First-principles data

| formula | symmetry | system | lab value | functional | result |
|---|---|---|---|---|---|
| D019 WCo$_{3}$(0001) surface | P6$_{3}$/mmc, no. 194 | 4.0 Å thin film | - | DFT (PBEsol) | density of states N(E) averaged over approximately E$_{F}$ ± 0.2 eV 1.134 states/eV per atom; spin polarisation of the electronic states near the Fermi level -67.66 %; largest local spin magnetic moment μ$_{spin}$ 0.781 μB |
| PtPdGeSi | Pmc21 | (010) surface, 12.2 Å film | - | vdW-DF-C09 | density of states N(E) averaged over approximately E$_{F}$ ± 0.2 eV 0.383 states/eV per atom |
| Fe$_{3}$Sn | Fm$\bar{3}$m, no. 225 | - | Fe3Sn (P63/mmc): ordered moment 2.27 μB (single crystal, for Fe, 2 K, SQUID saturation magnetisation per Fe) | DFT (PBEsol) | density of states N(E) averaged over approximately E$_{F}$ ± 0.2 eV 0.846 states/eV per atom; average v$_{F}$ 3.336 10⁵ m/s; spin polarisation of the electronic states near the Fermi level -33.00 %; largest local spin magnetic moment μ$_{spin}$ 2.587 μB |
| B2 NiMn(110) surface | Pm$\bar{3}$m, no. 221 | 8.1 Å thin film | - | DFT (PBEsol) | density of states N(E) averaged over approximately E$_{F}$ ± 0.2 eV 0.675 states/eV per atom; spin polarisation of the electronic states near the Fermi level -13.80 %; largest local spin magnetic moment μ$_{spin}$ 3.561 μB |
| PtBi$_{2}$ | I4/mmm, no. 139 | - | - | LDA (VWN) | density of states N(E) averaged over approximately E$_{F}$ ± 0.2 eV 0.441 states/eV per atom; average v$_{F}$ 7.456 10⁵ m/s |
| NiCu | P4/nmm, no. 129 | - | - | DFT (PBEsol) | density of states N(E) averaged over approximately E$_{F}$ ± 0.2 eV 1.085 states/eV per atom; average v$_{F}$ 2.639 10⁵ m/s; spin polarisation of the electronic states near the Fermi level -52.79 %; largest local spin magnetic moment μ$_{spin}$ 0.340 μB |
| NbC | - | (001) film, ~11 Å thick | - | DFT (PBE) | density of states N(E) averaged over approximately E$_{F}$ ± 0.2 eV 0.372 states/eV per atom |
| PdTa$_{2}$S$_{2}$Se$_{4}$ | Cm, no. 8 | sheet, 1L | - | PBE+D3(BJ) | density of states N(E) averaged over approximately E$_{F}$ ± 0.2 eV 0.148 states/eV per atom |